compound, symmetry, functional, result, expt.
NbTi2Hf2N5, "I4mm, no. 107", PET-OMat-S (machine-learned potential), mean atomic volume 10.8 Å³ per atom, -
GaCuCl4, "C2/m, no. 12", r2SCAN+D3(BJ), theoretical band gap E_g 0.93 eV, -
CoIrSi4, "P4/mmm, no. 123", GGA-PBE, frequency of the lowest Γ-point optical mode (negative values denote imaginary frequencies) 129.6 1/cm, -
NbYO4, "Cmmm, no. 65", HSE06@PBE, theoretical band gap E_g 4.31 eV, "NbYO4 (C2/c): band gap = 4.1 eV (powder, absorption edge and luminescence excitation)"